Crystal & Space group & Method & Result & observed \\
\hline
strontium vanadium oxide SrVO₃ & P-1, #2 & HSE06 & theoretical direct band gap 3.26 eV & - \\
Ca3CuIn3Ge2 & P-62m & r2SCAN & elastic constant C11 107 GPa; elastic constant C12 33.9 GPa; elastic constant C13 30.0 GPa; elastic constant C33 109 GPa; elastic constant C44 46.4 GPa & - \\
Y-Hf compound Y₅Hf & Cmmm, #65 & r2SCAN & m(Hf) 0.51 μB & - \\
Ca-Cu-Ga compound CaCuGa & Pnma, #62 & r2SCAN & CIELAB lightness L* 81; redness (a*) -2; CIELAB b* 0.00; CIE 1976 a,b chroma 2 & - \\
strontium zirconium titanium oxide Sr₅ZrTi₄O₁₅ & Cmmm, #65 & HSE06 & theoretical E_g 3.5 eV & SrTi0.8Zr0.2O3 (alloy, Pm-3m): band gap 3.19 eV (nanostructure, UV-visible absorption onset) \\
strontium cobalt scandium oxide Sr₂CoScO₅ & P2₁, #4 & r2SCAN+U & theoretical E_g 2.2 eV & - \\
(NH₄)₂PO₂NH₂S & P-1, #2 & r2SCAN+rVV10 & volume 9 Å^3/atom & volume 9.70 Å³/atom (diffraction) \\
SrCo2In9 & P6/mmm & r2SCAN & incompressibility 64 GPa & - \\
strontium calcium fluoride SrCa₂F₇ & C2/m, #12 & HSE06 & largest sphere-integrated F moment magnitude 0.61 μB & - \\
Ru-Sn compound RuSn₄ & I4/mmm, #139 & r2SCAN & electric field gradient (EFG) V_zz at ruthenium nuclei 3.66 ×10²¹ V/m²; quadrupole asymmetry parameter for ruthenium 0.00; size of the Ru NMR quadrupolar coupling C_Q 40.7 MHz; highest Ru NQR frequency 12.2 MHz; electric field gradient (EFG) V_zz at tin nuclei 16.8 ×10²¹ V/m²; quadrupole asymmetry parameter for tin 0.47 & - \\
sodium calcium scandium chloride NaCaScCl₆ & P-31c, #163 & r2SCAN+rVV10 & Pugh's ratio B/G 2.13; P-wave velocity V_P 4.22 km/s; speed of sound (transverse waves) 2.26 km/s; average sound speed v_avg 2.53 km/s; Debye temp. 256 K; κ_ph,min 0.56 W m⁻¹ K⁻¹ & - \\
Fe₃(PO₄)₂(OH)₃ & Pbcn, #60 & r2SCAN+U & formation enthalpy -1.9 eV atom⁻¹ & - \\
C16H14N4O2 & P-1 & r2SCAN+rVV10 & formation enthalpy -0.1 eV atom⁻¹ & - \\
olivine-type NaLuSiO₄ & - & r2SCAN shifted to the HSE06 gap & refractive index along the a axis at 589 nm 1.71; refractive index along the b axis at 589 nm 1.70; n (E ∥ c, λ = 589 nm) 1.68 & - \\
Sc-Mg-Sn compound Sc₆Mg₅Sn & Cmmm, #65 & r2SCAN & formation enthalpy -0.2 eV atom⁻¹ & - \\
Ca3Ag2Si4 & C2/m & r2SCAN & volume 22 Å^3/atom & - \\